ScIn2SbTe6 (Pm, monoclinic) was studied in rVV10, where its lowest q = 0 optical phonon frequency ν_opt (minus sign if imaginary) equals 20.41 cm^-1.
KBiSSe (R3m) was studied in HSE06, where its computed electronic band gap equals 1.96 eV.
Within rMS-RPBEl, PtTe5 (P2/m, monoclinic) (+1.12% shear, axes [010] and [100]) is found to have a N(E) within ~0.2 eV of EF of 0.272 states/eV per atom, a total energy per atom referenced to zero strain of 0.363 meV/atom and a shear stress τ of 0.366 GPa.
Within r²SCAN+rVV10, NiCr2SnO6 (R3) (remark: doubtful) is found to have a hole eff. mass (directional harmonic avg.) of 3.552 m_e.
Within HSE06, Cs2Na2Mg4SbAs3 (I4mm, tetragonal) (biaxially strained by -3.6% in the (001) plane, cell otherwise fixed) is found to have a computed electronic band gap of 1.53 eV.
Within PBEsol, SrRh4P3 (P4/mmm, tetragonal) is found to have a C33 of 120.5 GPa, a C44 of 49.46 GPa, a Poisson's ratio from the Hill-averaged bulk and shear moduli of 0.269, a longitudinal wave velocity of the polycrystalline aggregate of 5.296 km/s, a polycrystalline shear wave velocity of 2.978 km/s and a θD from elastic constants of 390.1 K.
HfPdNi2Ge2 (P4mm) was studied in PBEsol, where its N(E) within ~0.2 eV of EF equals 1.033 states/eV per atom, its G_VRH equals 32.99 GPa, its VRH-averaged elastic modulus E equals 92.77 GPa, its C11 equals 196.1 GPa, its C12 equals 127.2 GPa and its C13 equals 155.4 GPa.
InGa3P3Bi (R3m, rhombohedral) was studied in TM (remark: doubtful: it includes the strain energy of another functional's geometry), where its formation energy per atom equals -0.11 eV atom⁻¹.
BaLaTe2 (R-3m, rhombohedral) (biaxially strained by +1% in the (0001) plane) was studied in HSE06, where its N(E) within ~0.2 eV of EF equals 0.431 states/eV per atom, its mean carrier speed at the Fermi energy equals 6.001 10⁵ m/s, its total energy per atom referenced to zero strain equals 1.410 meV/atom and its ⟨σ∥⟩ (tension positive) equals 0.550 GPa.
Ga4AlSb5 (Imm2, orthorhombic) was studied in MACE-MPA-0 (machine-learned potential), where its average volume per atom equals 29.8 Å3/atom.
Li2InGaSe4 (I-42m, tetragonal) was studied in r²SCAN+SOC, where its electron effective mass equals 0.19 m_e.
Within r²SCAN, Ti3Mg2 (R-3m, rhombohedral) is found to have a formation energy per atom of 0.21 eV atom⁻¹.
Within MACE-MPA-0 (machine-learned potential), Sn5STe4 (R-3m, rhombohedral) is found to have a C44 of 32.18 GPa, a Poisson's ratio from the Hill-averaged bulk and shear moduli of 0.285, a longitudinal wave velocity of the polycrystalline aggregate of 3.333 km/s, a polycrystalline shear wave velocity of 1.827 km/s and a θD from elastic constants of 193.0 K.
Al2InGa (P4/mmm, tetragonal) was studied in SG4 (remark: doubtful), where its N(E) within ~0.2 eV of EF equals 0.402 states/eV per atom and its mean carrier speed at the Fermi energy equals 11.95 10⁵ m/s.
Ta3NbMo3Pt (Pmmm, orthorhombic) was studied in HSE06, where its computed electronic band gap equals 0.00 eV.
Within HSE06, HgGa2S2Se2 (C2) (+3% shear strain between [100] and [010]) is found to have a computed electronic band gap of 2.14 eV.
Within PBEsol, Ba3Sc2ZrS9 (P-3m1, trigonal) is found to have a N(E) within ~0.4 eV of EF of 0.543 states/eV per atom, a G_VRH of 28.87 GPa, a VRH-averaged elastic modulus E of 75.88 GPa, a C11 of 104.4 GPa, a C12 of 43.56 GPa and a C13 of 56.12 GPa.
TiRuPdGa (I-4m2, tetragonal) (constrained to the ZrRuPdGa lattice) was studied in PBEsol+SOC, where its N(E) within ~0.2 eV of EF equals 0.368 states/eV per atom and its mean carrier speed at the Fermi energy equals 5.040 10⁵ m/s.
Within PBEsol, KRbIn2As2O (Cm, monoclinic) is found to have a bulk modulus B0 of 28 GPa.
Within HSE06, Ba2CaZn3O3S3 (R3) is found to have a formation energy per atom of -1.90 eV atom⁻¹.
Al6PAs5 (C222, orthorhombic) was studied in OFR2, where its formation energy per atom equals -0.56 eV atom⁻¹.
Na2ZnGeCl6 (R3, rhombohedral) was studied in HSE06, where its computed electronic band gap equals 4.71 eV.
Cd5Hg3S8 (P3m1) was studied in PBEsol (remark: doubtful: the gap is so narrow that the bands may be inverted), where its hole eff. mass (directional harmonic avg.) equals 0.162 m_e.
Within PBEsol, ZrVC (C2/m, monoclinic) is found to have a bulk modulus B0 of 164 GPa.
Within PBEsol, ZrRuIrAl (F-43m, cubic) (remark: without LO-TO splitting) is found to have a highest phonon wavenumber at q = 0 (without LO–TO splitting) of 286 cm^-1.
Within r²SCAN, Zn5S2Se2Te (R3m, rhombohedral) (biaxially strained by +3% in the (10-10) plane, cell otherwise fixed) is found to have a computed lowest direct bandgap of 0.475 eV.
Within MACE-MPA-0 (machine-learned potential), Pd3Au (Pmm2) is found to have a ΔE relative to Pm-3m of 36.99 meV/atom.
Within r²SCAN, In3P2Sb (P-4m2) (remark: doubtful: the gap is so narrow that the bands may be inverted) is found to have a hole eff. mass (directional harmonic avg.) of 0.074 m_e.
Ge2SiC (P-4m2, tetragonal) (12 GPa) was studied in TPSS, where its N(E) within ~0.2 eV of EF equals 0.058 states/eV per atom.
Within r²SCAN, MgCd2Zn2Te5 (Imm2, orthorhombic) (remark: without LO-TO splitting) is found to have a highest phonon wavenumber at q = 0 (without LO–TO splitting) of 284 cm^-1.
Mo2ReS5Te (Cm, monoclinic) was studied in LDA, where its average volume per atom equals 18.3 Å3/atom.
Cs2PuCl6 (P-3m1, trigonal) (biaxially strained by +0.8% in the (11-20) plane) was studied in PET-OMat-S (machine-learned potential), where its average volume per atom equals 35.7 Å3/atom. When unstrained Cs2PuCl6 (P-3m1) is measured, the volume is 32.26 Å³/atom (diffraction).